Simulation summary

Al2NAs (P-4m2) was studied in revPBE+D3(BJ), where its cell volume per atom equals 15 Å^3/atom.
Experimentally, SrF2 (Fm-3m) has a volume of 15.54 Å³/atom (diffraction). cubic SrF2 (Fm-3m) was studied in PBE, where its cell volume per atom equals 17 Å^3/atom.
LiAgNb2Te6 (C2/m) was studied in PET-OMat-S (machine-learned potential), where its cell volume per atom equals 26 Å^3/atom.
Ga2TeSe (R3m) was studied in LDA, where its cell volume per atom equals 26 Å^3/atom.
Hf3TiO8 (C222) was studied in MACE-MPA-0 (machine-learned potential), where its cell volume per atom equals 14 Å^3/atom.
NaLiHfWO6 (R3) was studied in PET-OMat-S (machine-learned potential), where its cell volume per atom equals 12 Å^3/atom.
SiGe (P3m1) was studied in LDA, where its cell volume per atom equals 21 Å^3/atom.
Sb4Se3Te3 (Cm) was studied in PBE+D3(BJ), where its cell volume per atom equals 29 Å^3/atom.
Within SevenNet-0 (machine-learned potential), CrZn2Te3 (Imm2) is found to have a cell volume per atom of 30 Å^3/atom.
Within PET-OMAD-S (machine-learned potential), dihafnium sulfide (P63/mmc) is found to have a cell volume per atom of 19 Å^3/atom.
BaSrSi4 (C2221) was studied in PET-MAD-S 1.6+D3(BJ) (machine-learned potential), where its cell volume per atom equals 24 Å^3/atom.
alpha-sodium cobalt oxide was studied in LDA, where its cell volume per atom equals 9 Å^3/atom.